First-principles data

Task: estimate the r²SCAN result for TiNbAlC [P-3m1].
Answer: average volume per atom 14.2 Å^3/atom

Task: estimate the HSE06+D3(BJ) result for rhombohedral ZnSb2S [R3m, rhombohedral].
Answer: E_f -0.32 eV atom⁻¹

Task: estimate the HSE result for rhombohedral La2Ge2Se [R-3m, rhombohedral] (external pressure of 6 GPa).
Answer: softest optical mode frequency at q = 0 (negative if unstable) 104.9 cm-1

Q: What does MACE-MPA-0 (machine-learned potential) give for monoclinic PbSnC3Si3 [Pm, monoclinic]?
A: The average volume per atom is 16.6 Å^3/atom.

Task: estimate the r²SCAN result for orthorhombic Ga2Se2Te [Immm, orthorhombic].
Answer: mass density 5.644 g/cm³, average distance from each atom to its closest neighbor 2.547 Å, a 3.685 Å, b 5.612 Å, length of lattice vector c 12.10 Å and average Ga-site bond length (6 nearest neighbors) 2.707 Å

Q: What does GGA-PBEsol give for LaTa2Ge2 [I4/mmm]?
A: The E_f is -0.56 eV atom⁻¹.

Q: What does HISS give for CoB2O4 [C2/c] (remark: not the ground state; doubtful: the run may have ended in a false, metastable or unconverged electronic or spin state)?
A: The softest optical mode frequency at q = 0 (negative if unstable) is -819.1 cm-1.

Q: What does GGA-PBEsol give for rhombohedral CaSrO2 [R-3m, rhombohedral] (remark: without LO-TO splitting)?
A: The highest optical phonon frequency at Γ is 447 cm-1.

Task: estimate the PET-MAD-S 1.6 (machine-learned potential) result for tetragonal TiZrSb [P4/nmm, tetragonal].
Answer: E_f -0.72 eV atom⁻¹

Task: estimate the PET-MAD-S 1.6 (machine-learned potential) result for C40 WSi2 (+0.8% uniaxial strain parallel to [11-20]).
Answer: average volume per atom 13.3 Å^3/atom
In experiments on unstrained WSi2 (I4/mmm), the volume is 13.48 Å³/atom (diffraction).

Task: estimate the HSE result for rhombohedral SnLa2BaO6 [R3, rhombohedral].
Answer: calculated band gap 4.76 eV

Task: estimate the GGA-PBEsol result for monoclinic CdPb2Se2Te [Cm, monoclinic].
Answer: average volume per atom 27.8 Å^3/atom

Task: estimate the HSE06+D3(BJ) result for orthorhombic Zn4Br7Cl [Fmm2, orthorhombic].
Answer: maximum zone-centre vibrational frequency of the computational cell 276.3 cm-1 and mixing enthalpy with respect to P42/nmc ZnCl2 and P42/nmc ZnBr2 1.733 meV per atom

Task: estimate the GGA-PBEsol result for rhombohedral In4HgAs4Se [R3m, rhombohedral].
Answer: softest optical mode frequency at q = 0 (negative if unstable) 21.79 cm-1

Q: What does DFT-LDA give for Y2GeSe [R-3m]?
A: The electronic DOS in a window of about ±0.4 eV centered on the Fermi energy is 0.267 states/eV per atom.

Q: What does HSE06+BSE give for orthorhombic ZnMg3O4 [Pmmm, orthorhombic] (-1% uniaxial strain parallel to [010])?
A: The RI at 589 nm (incl. excitons) is 1.910.